Relaxed structures from a DFT study of Ir on Ta's site in Ta3N5 (Cmcm)

They can include metastable forms and reference structures, such as a clean host or a free molecule. Learned potentials proposed many of the starting structures, and made any amorphous part.

A periodic cell (IrN50Ta29, charge +1, net moment 3 μB), relaxed in DD-RSH-CAM with forces of up to 0.15 eV/Å left:
80
Lattice="0 -10.2616 0 0 0 10.2984 -9.6807 -5.1308 0" pbc="T T T"
Ta -7.73 -11.631 0.602
Ta -3.867 -11.632 0.608
Ta -9.678 -6.495 0.63
Ta -5.807 -6.502 0.609
Ta -1.944 -6.5 0.605
N -5.807 -12.244 0.765
N -7.751 -7.113 0.772
N -3.875 -7.112 0.765
N 0 -7.107 0.755
N -1.931 -1.98 0.773
N -7.739 -9.781 1.215
N -3.859 -9.783 1.21
N -0.002 -9.773 1.243
N -5.825 -4.652 1.21
N -1.944 -4.649 1.214
Ta -0.01 -8.215 2.537
N -7.757 -12.688 2.577
Ta -7.729 -8.263 2.569
Ta -3.877 -8.257 2.571
N -5.806 -7.589 2.573
N -1.93 -7.551 2.574
Ta -5.827 -3.126 2.572
Ta -1.972 -3.13 2.57
N -3.879 -2.46 2.574
N -0.001 -2.401 2.602
N -7.774 -9.781 3.938
N -3.876 -9.795 3.925
N -5.804 -4.663 3.925
N -1.904 -4.649 3.937
N -0.003 -9.743 4.002
N -5.817 -12.249 4.381
N -7.742 -7.102 4.376
N -3.866 -7.121 4.381
N -0.003 -7.15 4.436
N -1.939 -1.969 4.378
Ta -7.746 -11.641 4.54
Ta -3.886 -11.646 4.53
Ta -9.676 -6.573 4.478
Ta -5.79 -6.511 4.531
Ta -1.931 -6.506 4.539
Ir -0.006 -8.893 5.735
Ta -7.739 -8.886 5.767
Ta -3.871 -8.914 5.757
Ta -5.814 -3.784 5.762
Ta -1.94 -3.753 5.769
N -7.736 -13.451 5.907
N -5.817 -8.291 5.916
N -1.94 -8.319 5.91
N -9.676 -8.181 5.907
N -3.857 -3.161 5.913
N -3.882 -10.756 6.359
N -7.748 -10.743 6.366
N -5.795 -5.626 6.36
N -1.937 -5.611 6.365
N -9.677 -5.49 6.412
N -9.676 -12.976 7.682
N -5.807 -12.953 7.71
Ta -7.734 -12.283 7.704
Ta -3.865 -12.28 7.718
N -7.748 -7.821 7.731
N -3.865 -7.824 7.712
Ta -1.921 -7.151 7.706
Ta -5.788 -7.15 7.72
N -1.924 -2.686 7.725
Ta -9.667 -7.144 7.789
N -7.747 -10.74 9.078
N -3.863 -10.747 9.078
N -9.676 -5.601 9.088
N -5.809 -5.616 9.078
N -1.926 -5.609 9.077
N -7.748 -13.407 9.524
N -9.679 -8.268 9.529
N -5.801 -8.289 9.53
N -1.927 -8.274 9.525
N -3.874 -3.157 9.528
Ta -7.733 -8.892 9.677
Ta -3.868 -8.893 9.675
Ta -0.001 -8.871 9.677
Ta -5.815 -3.762 9.676
Ta -1.949 -3.762 9.678

A periodic cell (IrN50Ta29, charge +6, net moment 2 μB), relaxed in DD-RSH-CAM with forces of up to 0.28 eV/Å left:
80
Lattice="0 -10.2616 0 0 0 10.2984 -9.6807 -5.1308 0" pbc="T T T"
Ta -7.743 -11.623 0.615
Ta -3.899 -11.638 0.608
Ta -9.629 -6.575 0.64
Ta -5.732 -6.494 0.612
N -5.836 -12.26 0.749
Ta -1.909 -6.51 0.683
N -1.93 -1.998 0.74
N -9.66 -12.299 0.798
N -7.686 -7.13 0.754
N -3.812 -7.129 0.778
N -9.656 -14.966 1.245
N -7.668 -9.79 1.212
N -3.806 -9.787 1.206
N -5.854 -4.653 1.199
N -1.964 -4.65 1.228
Ta -7.614 -8.273 2.539
N -9.658 -7.549 2.53
Ta -2.022 -3.111 2.532
Ta -9.641 -13.432 2.602
N -7.774 -12.684 2.612
Ta -3.807 -8.295 2.598
N -5.721 -7.598 2.588
N -1.877 -7.542 2.594
Ta -5.835 -3.135 2.555
N -3.9 -2.45 2.551
N -3.826 -9.79 3.946
N -7.79 -9.747 3.926
N -5.718 -4.653 3.914
N -1.898 -4.6 3.903
N -9.537 -14.93 4.093
N -7.694 -7.09 4.327
Ta -9.634 -6.619 4.254
N -5.81 -12.237 4.37
Ta -1.93 -6.384 4.418
N -1.938 -1.994 4.363
Ta -7.689 -11.578 4.496
Ta -3.886 -11.642 4.511
N -3.777 -7.176 4.499
N -0.015 -7.219 4.51
Ta -5.763 -6.482 4.501
Ir -9.417 -13.884 5.783
Ta -4.119 -8.918 5.786
Ta -7.825 -8.832 5.763
Ta -5.71 -3.786 5.752
Ta -1.902 -3.676 5.788
N -7.665 -13.369 5.88
N -5.903 -8.315 5.905
N -9.673 -7.941 5.906
N -3.82 -3.178 5.902
N -1.89 -9.383 6.139
N -7.847 -10.697 6.341
N -1.832 -5.656 6.283
N -5.798 -5.628 6.334
N -4.068 -10.787 6.35
N -1.138 -10.162 6.447
N -0.029 -7.663 7.449
N -3.777 -7.779 7.549
N -5.808 -12.942 7.683
Ta -3.888 -12.256 7.728
Ta -7.672 -12.16 7.723
Ta -5.788 -7.097 7.748
N -1.936 -2.724 7.739
N -7.714 -7.805 7.758
Ta -1.967 -6.918 7.825
Ta -9.663 -7.237 7.953
N -9.644 -5.622 9.024
N -7.674 -10.724 9.085
N -3.812 -10.747 9.078
N -5.77 -5.615 9.078
N -1.97 -5.575 9.126
N -7.804 -13.407 9.438
N -5.702 -8.29 9.495
N -1.853 -8.267 9.473
N -3.915 -3.158 9.535
N -9.651 -8.312 9.557
Ta -7.612 -8.877 9.682
Ta -3.782 -8.912 9.705
Ta -5.855 -3.755 9.675
Ta -2.023 -3.704 9.732
Ta -9.663 -14.045 9.803

A periodic cell (IrN50Ta29, charge +5, net moment 3 μB), relaxed in DD-RSH-CAM with forces of up to 0.24 eV/Å left:
80
Lattice="0 -10.2616 0 0 0 10.2984 -9.6807 -5.1308 0" pbc="T T T"
Ta -7.739 -11.621 0.602
Ta -3.896 -11.636 0.601
Ta -9.624 -6.552 0.637
Ta -5.739 -6.494 0.607
N -5.83 -12.258 0.744
Ta -1.92 -6.51 0.679
N -1.923 -1.993 0.736
N -9.661 -12.283 0.807
N -7.689 -7.125 0.751
N -3.823 -7.129 0.774
N -9.653 -14.951 1.25
N -7.669 -9.783 1.205
N -3.817 -9.789 1.208
N -5.847 -4.655 1.195
N -1.974 -4.647 1.226
Ta -7.615 -8.267 2.542
N -9.655 -7.537 2.534
Ta -2.018 -3.099 2.529
N -3.894 -2.447 2.545
Ta -9.643 -13.399 2.617
N -7.76 -12.692 2.597
Ta -3.809 -8.297 2.608
N -5.726 -7.598 2.584
N -1.895 -7.549 2.576
Ta -5.832 -3.132 2.556
N -3.812 -9.799 3.95
N -7.76 -9.743 3.93
N -5.711 -4.659 3.909
N -1.885 -4.581 3.898
N -9.559 -14.922 4.1
N -7.686 -7.083 4.333
Ta -9.63 -6.612 4.258
N -5.813 -12.25 4.362
N -0.016 -7.127 4.439
Ta -1.903 -6.366 4.406
N -1.94 -1.992 4.365
Ta -3.895 -11.651 4.519
Ta -7.715 -11.586 4.503
N -3.773 -7.185 4.489
Ta -5.745 -6.485 4.505
Ta -5.749 -3.786 5.748
Ir -9.481 -13.924 5.803
Ta -4.086 -8.92 5.796
Ta -7.811 -8.829 5.758
Ta -1.915 -3.668 5.788
N -7.665 -13.368 5.874
N -5.88 -8.331 5.911
N -9.671 -7.946 5.904
N -3.83 -3.173 5.904
N -1.843 -9.453 6.191
N -7.838 -10.689 6.343
N -5.803 -5.635 6.333
N -1.86 -5.648 6.278
N -4.089 -10.795 6.353
N -1.091 -10.238 6.541
N -0.04 -7.698 7.464
N -3.761 -7.784 7.554
N -5.812 -12.951 7.695
Ta -3.902 -12.268 7.719
Ta -7.703 -12.195 7.69
Ta -5.785 -7.102 7.745
N -1.938 -2.735 7.741
N -7.715 -7.784 7.753
Ta -1.942 -6.921 7.819
Ta -9.672 -7.211 7.939
N -9.646 -5.613 9.046
N -3.811 -10.75 9.073
N -7.697 -10.729 9.073
N -5.769 -5.613 9.075
N -1.94 -5.572 9.123
N -7.8 -13.4 9.451
N -9.65 -8.301 9.541
N -5.709 -8.296 9.487
N -1.864 -8.265 9.495
N -3.908 -3.161 9.537
Ta -7.624 -8.886 9.668
Ta -3.788 -8.915 9.706
Ta -5.851 -3.749 9.671
Ta -2.012 -3.7 9.726
Ta -9.667 -14.035 9.809
